Within r²SCAN, Ca₃LaH₉ (Cm) is found to have a heat of formation of -0.66 eV per atom.

Within r²SCAN, MnNi₂Ag₃ (Fd3̄m) is found to have a heat of formation of 0.05 eV per atom.

Within r2SCAN+rVV10, the (101̄4) CaMgS₂ surface (R3̄m) is found to have a surface energy per unit area of 0.60 J/m².

The neutral point defect V(Zr) in Zr₈Rh₄B₁₉ (P3̄m1) (Zr-rich limit) was studied in r²SCAN, where its defect formation enthalpy ΔHf equals 4.90 eV.

Within HSE, NaPd₂GaSe₄ (I4̄2d) is found to have a heat of formation of -0.63 eV per atom.

NiPdF₆ (R3̄) was studied in r2SCAN+U, where its net magnetic moment μ equals 0.25 μ_B/atom. Measurements on it find a saturation moment per atom of 0.177 μB (LiSbF6 type, 4.2 K, magnetization vs 1/H).

The (102) surface of LiTa3Os4 (I4/mmm) was studied in r²SCAN, where its surface energy per unit area equals 3.35 J/m².

the (0001) Ti₈P₉ surface (P3̄m1) (slab: large) was studied in BEEF-vdW, on RPBE's structures, where its BEEF-vdW adsorption energy of CO equals -0.20 eV.

PbCeGe₂O₈ (I4̄) was studied in r²SCAN, where its volume per atom equals 11.7 Å³/atom.

BaSnS2 (P21/c) was studied in HSE06+D3, where its heat of formation equals -1.45 eV per atom.

Within derived from HSE06, and from the study of self-trapping (r2SCAN, with the carrier's self-interaction removed), with any spin-orbit correction, Rb17Na6InAl8F48 (Immm) is found to have a calculated bandgap with any SOC correction, minus the depth of the hole polaron level of 1.89 eV.

In₁₇PaMo₂TcO₃₆ (P1) was studied in r²SCAN, where its modulus of rigidity equals 63 GPa and its Young's modulus E equals 169 GPa.

Within GGA-PBEsol, beta-tantalum metal (P4₂/mnm) is found to have a heat of formation of 0.01 eV per atom.

Within r²SCAN, Co₃Ni₂Pt₄ (C2/m) is found to have a heat of formation of -0.08 eV per atom.

Within r2SCAN+rVV10, TlPrS₂ (R3̄m) is found to have a heat of formation of -1.67 eV per atom.

Within r2SCAN+rVV10, the (011̄2) Na₆Bi₂O surface (R3̄) (remark: perhaps lowered by a distortion) is found to have a surface energy per unit area of 0.39 J/m².

NaBa₄Sb₃ (Pnma) was studied in HSE, where its calculated band-gap energy equals 0.91 eV.

Within r2SCAN+U+rVV10, Ni6Mo2Sb2O17 (P-1) is found to have a volume per atom of 11.7 Å³/atom.

Within HSE, K2Mo3S13 (P31m) is found to have a calculated lowest direct bandgap of 2.22 eV.

Y2Mo3O12 (R-3c) was studied in r²SCAN, where its volume per atom equals 21.8 Å³/atom. Measurements on Y2Mo3O12 (P-421m) find a volume of 16.54 Å³/atom (293 K, diffraction).

Within r²SCAN, PbTa2O7 (C2/c) is found to have a calculated lowest direct bandgap of 2.13 eV.

Within r²SCAN, AcRh₂Sn (Cmcm) is found to have a volume per atom of 23.0 Å³/atom.

Within r²SCAN, ordered Zr₀.₇₅Ti₀.₂₅C (C2/m) is found to have a ρ of 6.20 g/cm^3, an energy relative to the most stable decomposition products of 55 meV atom⁻¹, a crystal binding energy relative to isolated atoms of 7.47 eV per atom and a total DOS at the Fermi energy of 0.13 per eV per atom.

HfTi₂Fe₆Si₃ (Immm) was studied in r2SCAN+rVV10, where its B0 equals 248 GPa.

Ag₂In₂GeSe₆ (Cc) was studied in r2SCAN+rVV10, where its ρ equals 5.73 g/cm^3, its energy relative to the most stable decomposition products equals 7 meV atom⁻¹ and its crystal binding energy relative to isolated atoms equals 3.34 eV per atom.

Within RPBE, the (011) Pt₈GaAlGe₆ surface (Pm) (slab: large) is found to have an O adsorption energy (RPBE) of 0.35 eV, a *CO adsorption energy ΔE from RPBE of -0.59 eV and a RPBE adsorption energy of O relative to that of CO of 0.94 eV.

RbScHf₂Se₆ (P3̄1m) was studied in r2SCAN+rVV10, where its weighted surface energy of the Wulff shape equals 0.39 J/m², its area fraction of the dominant facet family in the Wulff shape equals 43 %, its ECS flatness equals 2.17, its elongation of the equilibrium crystal habit equals 1, its Wulff shape sphericity Ψ equals 0.83 and its E_f of a 5 nm nanoparticle equals -1.585 eV per atom.

Within r2SCAN+rVV10, Mg₃HgSn₂Se₈ (C2/m) is found to have a calculated band-gap energy of 0.44 eV.

Within r²SCAN, Ba₇CuAl₁₇Se₃₂ (P1) is found to have a volume per atom of 28.6 Å³/atom.

Within r2SCAN+rVV10, the (100) IrSiS surface (P2₁/c) is found to have an ionisation energy of 5.66 eV.

Within r²SCAN, PtCu (Fd3̄m) is found to have a volume per atom of 13.7 Å³/atom.

Within r2SCANh, Mg3AsN (Imma) is found to have a calculated lowest direct bandgap of 2.52 eV, a calculated band gap with SOC of 2.45 eV, a ρ of 3.63 g/cm^3 and an energy relative to the most stable decomposition products of -38 meV atom⁻¹.